{"compound": "ordered Sn0.125Si0.875", "space_group": "Amm2, #38", "system": "biaxially strained by -2% in the (001) plane", "method": "GFN1-xTB (tight binding)", "mean atomic volume [Å3/atom]": 22.5}
{"compound": "4H-ZnS", "space_group": "P63mc", "system": "started as P63mc (form 2)", "method": "rev-vdW-DF2", "theoretical VBM–CBM gap [eV]": 1.88, "lab value": "band gap = 3.85 eV (4H)"}
{"compound": "ordered ZnSe0.5Te0.5", "space_group": "R3m, #160", "method": "PET-OMat-S (machine-learned potential)", "mean atomic volume [Å3/atom]": 26.6}
{"compound": "Se4TaW", "space_group": "P-3m1, #164", "method": "r2SCAN+D3(BJ)", "formation energy from the elements [eV atom⁻¹]": -0.75}
{"compound": "AlLuO3", "space_group": "R3c, #161", "system": "biaxially strained by +1.6% in the (0001) plane", "method": "PBEsol", "remark": "without LO-TO splitting", "highest phonon wavenumber at q = 0 (without LO–TO splitting) [cm-1]": 720}
{"compound": "AsGePZn2", "space_group": "P4mm, #99", "method": "LDA", "remark": "doubtful: it includes the strain energy of another functional's geometry", "formation energy from the elements [eV atom⁻¹]": 0.16}
{"compound": "C5Pb2Si3", "space_group": "Cm, #8", "system": "in the Sn2Si3C5 lattice", "method": "PBE0@PBE", "theoretical direct gap Eg,dir [eV]": 2.565}
{"compound": "Ge3SSe3Sn", "space_group": "Pm, #6", "system": "uniaxial strain ε = +3.6% along [010]", "method": "rev-vdW-DF2", "mean atomic volume [Å3/atom]": 24.0}
{"compound": "BiIO2Sr", "space_group": "Cmcm, #63", "system": "biaxially strained by -0.5% in the (010) plane", "method": "PBE0@PBE", "theoretical VBM–CBM gap [eV]": 4.55}
{"compound": "LaO3Sc", "space_group": "I4/mcm, #140", "system": "at a pressure of 7.5 GPa", "method": "SevenNet-0+D3(BJ) (machine-learned potential)", "mean atomic volume [Å3/atom]": 12.6, "lab value": "LaO3Sc (Pnma) at ambient pressure: volume = 13.31 Å³/atom (diffraction)"}
{"compound": "ordered Sn0.5Ge0.125Si0.375", "space_group": "Pmm2, #25", "system": "biaxially strained by -1.2% in the (010) plane", "method": "PBE", "mean atomic volume [Å3/atom]": 27.9}
{"compound": "CdHgS4Zn2", "space_group": "P3m1, #156", "system": "biaxially strained by +1% in the (0001) plane", "method": "HSE06@PBE", "theoretical VBM–CBM gap [eV]": 1.67}
{"compound": "cubic CsGeCl3", "space_group": "Pm-3m", "method": "r2SCAN", "lowest Γ-point phonon frequency excluding acoustic modes (imaginary reported as negative) [cm-1]": -150.7}
{"compound": "ordered MoSe0.25S1.75", "space_group": "Cm, #8", "system": "biaxially strained by +2.25% in the (001) plane", "method": "HSE06@PBE", "theoretical VBM–CBM gap [eV]": 1.34}
{"compound": "ordered Zr0.5Ti0.5N", "space_group": "P4/mmm, #123", "method": "r2SCAN", "lowest Γ-point phonon frequency excluding acoustic modes (imaginary reported as negative) [cm-1]": 225.4}
{"compound": "C2SiTa", "space_group": "P3m1, #156", "method": "PBE", "remark": "doubtful: it includes the strain energy of another functional's geometry", "formation energy from the elements [eV atom⁻¹]": 0.09}
{"compound": "Al3Sn", "space_group": "Pm-3n", "method": "WC", "remark": "without LO-TO splitting", "highest phonon wavenumber at q = 0 (without LO–TO splitting) [cm-1]": 330}
{"compound": "t-O2Zr", "method": "PBEsol", "static εr": 50.0, "lab value": "static permittivity = 26 (tetragonal, ceramic, 298 K, at 100 kHz)"}
{"compound": "NbSi3C2Ge2", "space_group": "Amm2", "method": "rev-vdW-DF2", "density of states N(E) averaged over approximately EF ± 0.2 eV [states/eV per atom]": 0.325}
{"compound": "CoPtRu2Si8", "space_group": "R3m, #160", "method": "PET-OMat-S (machine-learned potential)", "remark": "without LO-TO splitting", "highest phonon wavenumber at q = 0 (without LO–TO splitting) [cm-1]": 361}
{"compound": "CaO4Zn3", "space_group": "R3m, #160", "method": "PBEsol", "mean atomic volume [Å3/atom]": 13.1}
{"compound": "Al2MoNbNi4", "space_group": "P4/mmm, #123", "system": "+4.5% [001]/[100] shear strain", "method": "LAK", "density of states N(E) averaged over approximately EF ± 0.2 eV [states/eV per atom]": 0.520, "energy relative to the unstrained structure [meV per atom]": 8.222, "shear stress τ [GPa]": 4.383}
{"compound": "AlGaIn2O4", "space_group": "P-31m, #162", "method": "PET-OMAD-S (machine-learned potential)", "mean atomic volume [Å3/atom]": 12.3}
{"compound": "GeNi3PtSi3", "space_group": "Pm, #6", "method": "PBE", "shortest Si–neighbor distance in the first coordination shell [Å]": 2.272, "maximum distance from Si to its first-shell neighbors [Å]": 2.733}
{"compound": "Cd6SSeTe4", "space_group": "P3, #143", "system": "uniaxial strain ε = -1.2% along [1-100]", "method": "Stillinger-Weber (force field)", "mean atomic volume [Å3/atom]": 31.0}
{"compound": "monoclinic CNa2O3", "system": "biaxially strained by +2% in the (010) plane", "method": "PBEsol", "energy relative to the unstrained structure [meV per atom]": 1.899, "avg. in-plane stress (+ = tension) [GPa]": 1.520}
{"compound": "PbO", "system": "sheet, +1% biaxial strain in its plane", "method": "LDA", "CBM effective mass [m_0]": 0.38}
{"compound": "Pb4Se7Sn3", "space_group": "R-3m, #166", "system": "biaxially strained by -2% in the (0001) plane", "method": "LDA", "mean atomic volume [Å3/atom]": 26.3}
{"compound": "HfSe4Sn", "space_group": "Cmmm, #65", "method": "LAK", "density of states N(E) averaged over approximately EF ± 0.2 eV [states/eV per atom]": 0.104}
{"compound": "BiF2I2Na", "space_group": "P4mm, #99", "method": "PBE", "theoretical VBM–CBM gap [eV]": 1.47}
{"compound": "CoPdSi2", "space_group": "P21", "system": "+1.2% uniaxial strain along [100]", "method": "PBEsol", "density of states N(E) averaged over approximately EF ± 0.2 eV [states/eV per atom]": 0.423, "energy relative to the unstrained structure [meV per atom]": 0.786, "axial stress under uniaxial loading (tensile positive) [GPa]": 1.637}
{"compound": "alpha-HO2Sc", "method": "PBE", "theoretical direct gap Eg,dir [eV]": 4.628}